## BiAlO3 [C2/m], (001) biaxial strain, ε = +2%
PBEsol results
onset of the high-absorption region (α ≥ 10/μm): 3.204 eV
reflectivity R(λ = 589 nm): 19.56 %
n(589 nm): 2.586
k at 589 nm: 0.000
n(193 nm): 1.948
k at 193 nm: 1.584

## PbSnSr8O12 [R-3], +2% axial strain in the [11-20] direction
PBEsol results
onset of the high-absorption region (α ≥ 10/μm): 3.217 eV
reflectivity R(λ = 589 nm): 13.95 %
n(589 nm): 2.193
k at 589 nm: 0.000
n(193 nm): 2.288
k at 193 nm: 0.820

## gallium dibromide (GaBr2) [C2/m], at p = 3 GPa
SOGGA11 results
onset of the high-absorption region (α ≥ 10/μm): 3.359 eV
reflectivity R(λ = 589 nm): 15.49 %
n(589 nm): 2.298
k at 589 nm: 0.000
n(193 nm): 2.109
k at 193 nm: 1.151

## MgAsP [C222], +1.5% shear deformation between [001] and [010]
r2SCAN results
onset of the high-absorption region (α ≥ 10/μm): 2.363 eV
reflectivity R(λ = 589 nm): 33.13 %
n(589 nm): 3.705
k at 589 nm: 0.161
n(193 nm): 1.588
k at 193 nm: 2.546

## Sn3HfS6Se2 [P3m1]
TM results
onset of the high-absorption region (α ≥ 10/μm): 2.215 eV
reflectivity R(λ = 589 nm): 31.93 %
n(589 nm): 3.564
k at 589 nm: 0.337
n(193 nm): 2.072
k at 193 nm: 2.279

## cinnabar-type mercury selenide, +2.4% shear deformation between [11-20] and [1-100]
rev-vdW-DF2 results
onset of the high-absorption region (α ≥ 10/μm): 1.742 eV
reflectivity R(λ = 589 nm): 49.05 %
n(589 nm): 4.884
k at 589 nm: 1.930
n(193 nm): 1.188
k at 193 nm: 1.519
lab value: unstrained HgSe (F-43m): refractive index 3.46 (at 589 nm)

## CuLuO3 [Pbcm], +0.75% shear deformation between [010] and [001]
HSE06 results
onset of the high-absorption region (α ≥ 10/μm): 2.860 eV
reflectivity R(λ = 589 nm): 22.19 %
n(589 nm): 2.781
k at 589 nm: 0.000
n(193 nm): 1.545
k at 193 nm: 0.530

## AgS2TaO7 [Cmcm]
evGW@r²SCAN results
onset of the high-absorption region (α ≥ 10/μm): 6.790 eV
reflectivity R(λ = 589 nm): 8.674 %
n(589 nm): 1.835
k at 589 nm: 0.000
n(193 nm): 2.277
k at 193 nm: 0.110

## alpha-PbO2-type tin dioxide, uniaxial [001] strain of +2.4%, laterally clamped
r2SCAN results
onset of the high-absorption region (α ≥ 10/μm): 3.870 eV
reflectivity R(λ = 589 nm): 13.21 %
n(589 nm): 2.137
k at 589 nm: 0.094
n(193 nm): 2.131
k at 193 nm: 0.687
lab value: unstrained SnO2 (rutile, P42/mnm): refractive index 2.006

## Nb2Mg2O7 [C2/m]
SOGGA results
onset of the high-absorption region (α ≥ 10/μm): 4.013 eV
reflectivity R(λ = 589 nm): 13.35 %
n(589 nm): 2.152
k at 589 nm: 0.000
n(193 nm): 2.450
k at 193 nm: 0.803

## Be2MgS3 [Cc]
optB86b-vdW results
onset of the high-absorption region (α ≥ 10/μm): 4.787 eV
reflectivity R(λ = 589 nm): 16.98 %
n(589 nm): 2.402
k at 589 nm: 0.000
n(193 nm): 3.496
k at 193 nm: 2.091

## In3GaAl2As5P [Cm]
HSE06 results
onset of the high-absorption region (α ≥ 10/μm): 2.530 eV
reflectivity R(λ = 589 nm): 31.24 %
n(589 nm): 3.519
k at 589 nm: 0.225
n(193 nm): 1.701
k at 193 nm: 2.824

## nitrogen (N) [Immm]
r²SCAN+D3(BJ) results
onset of the high-absorption region (α ≥ 10/μm): 8.521 eV
reflectivity R(λ = 589 nm): 2.996 %
n(589 nm): 1.419
k at 589 nm: 0.000
n(193 nm): 1.562
k at 193 nm: 0.000
lab value: N2 (solid): refractive index 1.22 (at 488 nm, 60 K)

## SrCuSeF [P4/nmm], +1.5% biaxial strain in the (001) plane, other dimensions held
HSE06 results
onset of the high-absorption region (α ≥ 10/μm): 3.469 eV
reflectivity R(λ = 589 nm): 17.44 %
n(589 nm): 2.434
k at 589 nm: 0.000
n(193 nm): 1.993
k at 193 nm: 1.067

## CuAgCa2S2F2 [P-4m2]
B1WC results
onset of the high-absorption region (α ≥ 10/μm): 4.130 eV
reflectivity R(λ = 589 nm): 16.57 %
n(589 nm): 2.373
k at 589 nm: 0.000
n(193 nm): 2.368
k at 193 nm: 1.571

## MgMoO4 [P4/nbm]
PBEsol results
onset of the high-absorption region (α ≥ 10/μm): 3.061 eV
reflectivity R(λ = 589 nm): 21.74 %
n(589 nm): 2.747
k at 589 nm: 0.000
n(193 nm): 2.475
k at 193 nm: 1.146
lab value: MgMoO4 (C2/m): refractive index 1.82 (powder, at 589 nm, least principal value, grain immersion in white light)

## BaCdNH [P63mc]
DD-r²SCANH results
onset of the high-absorption region (α ≥ 10/μm): 3.435 eV
reflectivity R(λ = 589 nm): 20.49 %
n(589 nm): 2.654
k at 589 nm: 0.000
n(193 nm): 1.768
k at 193 nm: 1.285

## AlBi2S4I [C2/m]
SOGGA11-X results
onset of the high-absorption region (α ≥ 10/μm): 4.485 eV
reflectivity R(λ = 589 nm): 20.78 %
n(589 nm): 2.676
k at 589 nm: 0.000
n(193 nm): 2.622
k at 193 nm: 2.700

## GaAl3P4S12Se4 [P1]
PBEsol results
onset of the high-absorption region (α ≥ 10/μm): 3.072 eV
reflectivity R(λ = 589 nm): 23.85 %
n(589 nm): 2.909
k at 589 nm: 0.003
n(193 nm): 1.975
k at 193 nm: 1.876

## ZnBa3Se4 [R-3c], +0.8% axial strain in the [0001] direction
PBEsol results
onset of the high-absorption region (α ≥ 10/μm): 2.857 eV
reflectivity R(λ = 589 nm): 23.90 %
n(589 nm): 2.912
k at 589 nm: 0.058
n(193 nm): 1.553
k at 193 nm: 2.142

## alpha-magnesium sesquicarbide, at p = 6 GPa
r²SCAN+rVV10 results
onset of the high-absorption region (α ≥ 10/μm): 3.323 eV
reflectivity R(λ = 589 nm): 20.78 %
n(589 nm): 2.675
k at 589 nm: 0.000
n(193 nm): 1.183
k at 193 nm: 0.952

## Ga4NPAs2 [P-4m2]
N12-SX results
onset of the high-absorption region (α ≥ 10/μm): 2.188 eV
reflectivity R(λ = 589 nm): 31.20 %
n(589 nm): 3.484
k at 589 nm: 0.388
n(193 nm): 2.121
k at 193 nm: 2.893

## Cd2PbRb2Se4 [C2/m], at p = 4 GPa
TASK results
onset of the high-absorption region (α ≥ 10/μm): 3.692 eV
reflectivity R(λ = 589 nm): 17.62 %
n(589 nm): 2.447
k at 589 nm: 0.000
n(193 nm): 1.642
k at 193 nm: 1.540

## orthorhombic cesium lead bromide [Pnma], uniaxial [010] strain of -2.4%, laterally clamped
MGGAC results
onset of the high-absorption region (α ≥ 10/μm): 4.557 eV
reflectivity R(λ = 589 nm): 10.86 %
n(589 nm): 1.983
k at 589 nm: 0.000
n(193 nm): 1.905
k at 193 nm: 1.306

## ZnPd3O6 [Cmmm], uniaxial [010] strain of -1.5%, laterally clamped
HSE06 results
onset of the high-absorption region (α ≥ 10/μm): 2.737 eV
reflectivity R(λ = 589 nm): 28.67 %
n(589 nm): 3.282
k at 589 nm: 0.262
n(193 nm): 1.823
k at 193 nm: 1.318

## perovskite yttrium scandate, uniaxial [001] strain of -3%, laterally clamped
HSE06 results
onset of the high-absorption region (α ≥ 10/μm): 6.727 eV
reflectivity R(λ = 589 nm): 11.28 %
n(589 nm): 2.011
k at 589 nm: 0.000
n(193 nm): 2.620
k at 193 nm: 0.004

## Al5InSbAs5 [P3m1], at p = 4 GPa
HSE06 results
onset of the high-absorption region (α ≥ 10/μm): 3.363 eV
reflectivity R(λ = 589 nm): 26.55 %
n(589 nm): 3.126
k at 589 nm: 0.011
n(193 nm): 1.796
k at 193 nm: 2.879

## InMg2SbO6 [R3], -1% axial strain in the [0001] direction
HSE06 results
onset of the high-absorption region (α ≥ 10/μm): 5.210 eV
reflectivity R(λ = 589 nm): 8.411 %
n(589 nm): 1.817
k at 589 nm: 0.000
n(193 nm): 2.062
k at 193 nm: 0.319

## Ni2In-type barium fluoride, at p = 8 GPa
r2SCAN results
onset of the high-absorption region (α ≥ 10/μm): 7.955 eV
reflectivity R(λ = 589 nm): 6.337 %
n(589 nm): 1.673
k at 589 nm: 0.000
n(193 nm): 1.843
k at 193 nm: 0.000
lab value: BaF2 (Fm-3m) at ambient pressure: refractive index 1.46 (infrared optical material)

## aluminum tetraoxycarbide (Al4CO4) [Cmc21], +1% axial strain in the [100] direction
r2SCAN results
onset of the high-absorption region (α ≥ 10/μm): 5.639 eV
reflectivity R(λ = 589 nm): 8.385 %
n(589 nm): 1.815
k at 589 nm: 0.000
n(193 nm): 2.270
k at 193 nm: 0.411
lab value: unstrained Al4CO4 (orthorhombic): refractive index 2.01 (at 589 nm, greatest principal value)

## PtHfCa4O8 [P2/m], (010) biaxial strain, ε = -1.5%
r2SCAN results
onset of the high-absorption region (α ≥ 10/μm): 3.560 eV
reflectivity R(λ = 589 nm): 14.53 %
n(589 nm): 2.232
k at 589 nm: 0.022
n(193 nm): 2.103
k at 193 nm: 0.774

## Bi2SeO6 [Ccce]
HSE06 results
onset of the high-absorption region (α ≥ 10/μm): 4.553 eV
reflectivity R(λ = 589 nm): 16.41 %
n(589 nm): 2.361
k at 589 nm: 0.000
n(193 nm): 2.429
k at 193 nm: 1.567